Computed values

| Crystal | Space group | Case | expt. | Method | Remark | Highest zone-center phonon frequency [cm-1] |
|---|---|---|---|---|---|---|
| SrO4Br2 | Ccce | in the SrO4Cl2 lattice | - | PET-OMAD-S+D3(BJ) (machine-learned potential) | without LO-TO splitting | 756 |
| ordered Cs0.5Rb1.5S | P-4m2 | - | - | DFT (r2SCAN) | without LO-TO splitting | 179 |
| Ir2Ru | Immm | - | - | DFT-PBEsol | without LO-TO splitting | 179 |
| AlB2-type CaSi2 | - | under 10 GPa | CaSi2 (layered Zintl phase, R-3m) at ambient pressure: highest zone-centre phonon = 415 cm⁻¹ (powder, Raman spectroscopy) | DFT (r2SCAN) | without LO-TO splitting | 487 |
| HfSnPtSe6 | Cm | - | - | r2SCAN+D3(BJ) | without LO-TO splitting | 244 |
| ordered Mg0.5Zn0.5Se | P3m1 | - | - | PET-OMAD-S (machine-learned potential) | without LO-TO splitting | 288 |
| LaYRu4 | F-43m | - | - | SevenNet-0 (machine-learned potential) | without LO-TO splitting | 160 |
| Al5As2Sb3 | R-3m | -2% biaxial strain in the (11-20) plane | - | PET-OMAD-S (machine-learned potential) | without LO-TO splitting | 286 |
| ordered Ag2Te0.5Se0.5 | P4mm | - | - | DFT (LDA) | without LO-TO splitting | 233 |
| GaAs | P4_2/mnm | +3.6% biaxial strain parallel to (001), zero out-of-plane strain | unstrained GaAs (F-43m): highest zone-centre phonon = 268.2 cm⁻¹ (far-infrared ellipsometry) | DFT (LDA) | without LO-TO splitting | 263 |
| Ti2Se | P6_3/mmc | -3.6% biaxial strain parallel to (0001), zero out-of-plane strain | - | SevenNet-l3i5 (machine-learned potential) | without LO-TO splitting | 346 |
| rhombohedral perovskite LaCuO3 | - | uniaxial ε_[11-20] = +2.4%, ε⊥ = 0 | - | MACE-MPA-0 (machine-learned potential) | without LO-TO splitting | 484 |